Task: estimate the r2SCAN+rVV10 result for GaO (P42/m, no. 84).
Answer: bulk modulus K 90 GPa

Q: What does r2SCAN+rVV10 give for LiC2F14P (P-1, no. 2)?
A: The bulk modulus K is 12 GPa.

Task: estimate the r2SCAN result for MnRu3 (P63/mmc).
Answer: bulk modulus K 235 GPa

Task: estimate the r2SCAN+rVV10 result for SnZnSb2 (R3m, no. 160).
Answer: bulk modulus K 48 GPa
Experiment gives SnZnSb2 (I-42d) a bulk modulus of 52.6 GPa (polycrystal, from pulse-echo speeds of sound extrapolated to zero porosity).